formula  space group  system  theory  remark  result  experiment
InNi₂Gd₂  Cmmm  (001) face  RPBE  -  ΔE_CH₃* (RPBE) 0.34 eV  -
La3Sn4  Cmcm  (001) surface  r2SCAN  -  surface energy γ 0.69 J m-2  -
In3Al8BP12  P1  -  DD-RSH-CAM with spin-orbit coupling  -  calculated energy band gap 2.28 eV  -
Pr₂NCl₃  Ibam  -  r²SCAN+rVV10  -  average volume per atom 23.7 A^3/atom  -
HfCu₂Ca₂S₅  C2/m  -  HSE06  -  calculated minimum vertical gap between the valence and conduction bands 1.26 eV  -
NbHfGe  I4/mmm  -  PBEsol  -  average volume per atom 17.8 A^3/atom  -
Rh₄HfMg₃  P4/mmm  -  r2SCAN  -  rigidity modulus 75 GPa; elastic modulus 192 GPa  -
LiTlCdSe3  Cm  -  HSE06  -  calculated minimum vertical gap between the valence and conduction bands 1.43 eV; calculated band gap including spin-orbit coupling 1.29 eV  -
Al₂Bi₅O₁₂  C2/m  (100) face  r2SCAN  -  adsorption energy of intact CH₄ (r²SCAN) -0.13 eV  -
SbTe2  P-3m1  (20-21) surface  rev-vdW-DF2  -  surface energy γ 0.37 J m-2  -
Sr₂CN₂F₂  P3̄m1  -  HSE06  -  calculated energy band gap 5.05 eV  -
Pd₂Er₅Te  I4/mcm  -  r2SCAN  -  ΔHf -0.88 eV atom⁻¹  -
Pt₆TiY  P4/mmm  (112) face  the study of adsorption in BEEF-vdW (on RPBE's structures)  -  BEEF-vdW ensemble spread in ΔE_ads(CO) 0.26 eV  -
Ni7B3  P63mc  (21-30) surface, no spin  r2SCAN  -  surface energy γ 2.56 J m-2  -
Al₅Cu₅Y₂  Pmmm  (001) face  r2SCAN  on the YAl side of (001), nearest to Al  kinetic barrier to dissociation of surface-bound N₂ with the r2SCAN meta-GGA 0.48 eV; dissociative adsorption barrier of gas-phase N₂ (r2SCAN) 0.34 eV; r2SCAN dissociative adsorption energy of N₂ (adjacent fragments) -2.21 eV  -
Ni2GaO4  Fd-3m  -  r2SCAN  -  net spin moment 0.43 μB per atom  -
Sc₅Sb₄Te  Immm  -  r²SCAN+rVV10  -  rigidity modulus 44 GPa; elastic modulus 110 GPa  -
ZrMg₂Sc₂  I4/mmm  -  r2SCAN  -  density 3.28 g cm⁻³; signed distance to the hull of all other phases (positive above) 63 meV atom⁻¹; atomisation energy per atom 3.42 eV atom⁻¹; DOS(EF) 0.74 per eV per atom  -
Bi₃Y₅  P6₃/mcm  -  r²SCAN+rVV10  -  ΔHf -0.89 eV atom⁻¹  -
Sr2AuGe2  C2/m  -  r2SCAN  -  B0 47 GPa  -
RaNiO3  P63/mmc  -  r²SCAN+U  -  density 7.90 g cm⁻³; signed distance to the hull of all other phases (positive above) -83 meV atom⁻¹  -
Sc₆Ba₅O₁₄  Cmc2₁  -  an estimate of Ce³⁺'s light (r²SCAN+U ΔSCF and a learned potential's force constants, scaled to measurement)  -  estimated photon energy of 5d → 4f emission from trivalent cerium 2.62 eV  -
CuHgSe2  I-42d  -  HSE06+D3  -  ΔHf -0.11 eV atom⁻¹  -
ordered Mg₀.₅Cd₀.₅Se₀.₅S₀.₅  Pmn2₁  -  HSE06  -  calculated minimum vertical gap between the valence and conduction bands 2.41 eV; calculated band gap including spin-orbit coupling 2.37 eV; density 4.00 g cm⁻³; signed distance to the hull of all other phases (positive above) 41 meV atom⁻¹  -
La6As5Te  C2/m  -  r²SCAN+rVV10  -  average volume per atom 30.1 A^3/atom  -
PtZr₂  I4/mcm  (211) face  r2SCAN  -  surface energy γ 1.81 J m-2  -
hexagonal WSi₂  P6₂22  -  r²SCAN+rVV10  -  density 10.01 g cm⁻³; signed distance to the hull of all other phases (positive above) 72 meV atom⁻¹; atomisation energy per atom 6.27 eV atom⁻¹  density = 10.12 g/cm³ (CrSi2 type (C40), X-ray density)
HfSe₂  R3̄m  -  HSE06  -  calculated minimum vertical gap between the valence and conduction bands 2.21 eV; calculated band gap including spin-orbit coupling 0.95 eV  HfSe2 (1T, P-3m1): smallest direct gap = 2.02 eV (reflectivity); HfSe2 (CdI2-type layered hexagonal, P-3m1): band gap = 1.22 eV (single crystal, 300 K, optical absorption)
Ir₃Co₇  Amm2  -  r2SCAN  -  lowest antisite pair formation energy -0.13 eV  -
orthorhombic AlAgO₂  -  -  G0W0 with the Bethe-Salpeter equation (from r²SCAN)  -  lowest G₀W₀-BSE excitation energy at Q = 0 2.76 eV; calculated Eb of the optical-gap exciton 0.36 eV  -
NiTi₃C  Cmcm  (130) face, no spin  r2SCAN  -  work function Φ 4.11 eV  -
BiBa₂F₂  I4/mmm  (101) face  r2SCAN  -  surface energy γ 0.36 J m-2  -